PBE+U run on Gd4Co2In5 (space group P2/m) finished: volume = 24.4 Å^3/atom
LDA run on VNbS4, two-dimensional (2D) nanosheet, in-plane strain: +1%, biaxial finished: work function φ = 6.28 eV
LDA run on moly disulfide (MoS2) (space group R-3m) finished: volume = 16.5 Å^3/atom; vs observed: MoS2 (R3m): volume = 17.61 Å³/atom (diffraction)
PBE0@PBE run on ordered Si0.375Ge0.625 (space group P-43m), +1% (001) biaxial strain, out-of-plane dimension fixed finished: calculated band-gap energy = 1.31 eV
rev-vdW-DF2 run on ReNbTe4 (space group P-6m2), at 4 gigapascals finished: volume = 23.9 Å^3/atom
PET-OMAD-S (machine-learned potential) run on ordered Mg0.5Cd0.5S0.5Se0.5 (space group P3m1), biaxially strained by -1.2% in the (10-10) plane finished: ΔE vs. the undeformed cell = 1.506 meV per atom, average in-plane stress (tensile positive) = -0.793 GPa
PBEsol run on Fe5Co2Pt2Ni (space group P4/mmm) finished: D(E) averaged from about 0.2 eV below to about 0.2 eV above E_F = 0.808 states/eV per atom, electron spin polarization in an energy window around E_F = -54.53 %, largest local magnetic moment (spin contribution) = 2.746 μ_B
LDA run on rutile HfO2 (space group P42/mnm) finished: minimum optical phonon frequency ω_min at the Γ point (imaginary modes negative) = 93.77 cm⁻¹
PBE run on CsSnClI2 (space group Pmmm) finished: volume = 44.0 Å^3/atom
r²SCAN run on C (space group R-3m), started as R-3m (form 1) (remark: doubtful: it includes the strain energy of another functional's geometry) finished: E − E(P63/mmc) = 1.48 meV per atom
PET-OMat-S (machine-learned potential) run on Fe3Co2Ni (space group Cmmm), -1.5% uniaxial strain along [100] finished: volume = 11.4 Å^3/atom
EAM (force field) run on Ag3Ni (space group Pm-3m) finished: longitudinal sound velocity v_l (polycrystalline) = 4.155 km/s, polycrystalline transverse sound velocity = 2.019 km/s, θ_D from the mean sound velocity = 268.9 K
optB88-vdW run on 2H-gold, biaxially strained by +1% in the (11-20) plane finished: D(E) averaged from about 0.2 eV below to about 0.2 eV above E_F = 0.290 states/eV per atom, ΔE vs. the undeformed cell = 0.087 meV per atom, average in-plane stress (tensile positive) = 0.362 GPa
PBE run on Nb2ZrO6 (space group Immm), -0.75% biaxial strain in the (001) plane finished: lattice parameter a = 3.541 angstrom, lattice constant b = 4.974 angstrom, c-axis length = 10.74 angstrom, mass per unit volume = 6.548 g cm⁻³, average nearest-neighbour interatomic distance = 2.163 angstrom, shortest O–X distance (X in the first shell) = 2.156 angstrom
PBE run on tetragonal strontium titanium trioxide finished: volume = 12.2 Å^3/atom; vs observed: volume = 11.84 Å³/atom (diffraction)
PBEsol run on nickeline (nickel monoarsenide) finished: mass per unit volume = 7.949 g cm⁻³, average nearest-neighbour interatomic distance = 2.423 angstrom, lattice parameter a = 3.606 angstrom, c-axis length = 4.958 angstrom, mean bond length between the Ni site and its 8 nearest neighbours = 2.437 angstrom; vs observed: density = 7.78 g/cm³ (nickeline, from specific gravity), a = 3.6, c = 5 Å (NiAs type)
PBEsol run on Mo2HfCN2 (space group P3m1) finished: volume = 10.5 Å^3/atom
PBE run on ZrAgZnC2 (space group I-4m2), biaxially strained by -0.8% in the (001) plane (remark: without LO-TO splitting) finished: maximum zone-center phonon frequency (no LO-TO splitting) = 610 cm⁻¹
SevenNet-l3i5 (machine-learned potential) run on RbLaRu2O6 (space group P4/mmm) finished: volume = 12.9 Å^3/atom
CHGNet 0.3.0 (machine-learned potential) run on WRuIr2 (space group Pmm2), +2% strain along the [001] axis, no transverse cell relaxation finished: ΔE vs. the undeformed cell = 7.110 meV per atom, uniaxial stress σ (positive in tension) = 7.468 GPa
TPSS run on D019 Ti3Ga finished: volume = 15.9 Å^3/atom; vs observed: volume = 16.54 Å³/atom (diffraction)
MACE-MPA-0 (machine-learned potential) run on W2MoN3 (space group P-6m2), uniaxial strain ∥ [1-100]: -2% finished: volume = 9.8 Å^3/atom
MACE-MPA-0 (machine-learned potential) run on lanthanum vanadium trioxide (LaVO3) (space group R-3c), under +3% shear between [11-20] and [1-100] (remark: doubtful: the cells may differ in a second way, such as a distortion that only some of them made, so their differences needn't come from the stated change) finished: ΔE vs. the undeformed cell = -0.557 meV per atom, shear stress τ = 1.530 GPa
r²SCAN run on bismuth scandium oxide (BiScO3) (space group R3m) (remark: doubtful: it includes the strain energy of another functional's geometry) finished: E_f = -2.53 eV/atom
r²SCAN run on GeSi5 (space group Cm), biaxially strained by -1.2% in the (001) plane finished: calculated smallest valence-to-conduction band gap at the same k-point = 0.634 eV
GFN1-xTB (tight binding) run on Ge5Si2C (space group P3m1), uniaxial strain ∥ [11-20]: +1.5% finished: volume = 21.0 Å^3/atom
PBE run on Ba2CeMoS6 (space group P4/mmm) finished: electron spin polarization in an energy window around E_F = 42.83 %, largest local magnetic moment (spin contribution) = 0.882 μ_B
PBE run on ordered NiGe0.25Si0.75 (space group P21) (remark: doubtful: it includes the strain energy of another functional's geometry) finished: E_f = -0.43 eV/atom
PET-OMat-S (machine-learned potential) run on LaNi2GaSi (space group I4mm) finished: bulk modulus B_0 = 101 GPa
LDA run on GaAlAsBi (space group I212121) (remark: without LO-TO splitting) finished: maximum zone-center phonon frequency (no LO-TO splitting) = 351 cm⁻¹
r²SCAN run on SnGeSi2O8 (space group Pmmm) finished: harmonic mean of the directional hole effective masses = 1.441 m_0
PBEsol+D3 run on CSiO4 (space group I41md), uniaxial strain ∥ [110]: +1.2% finished: average electron effective mass = 0.51 m_0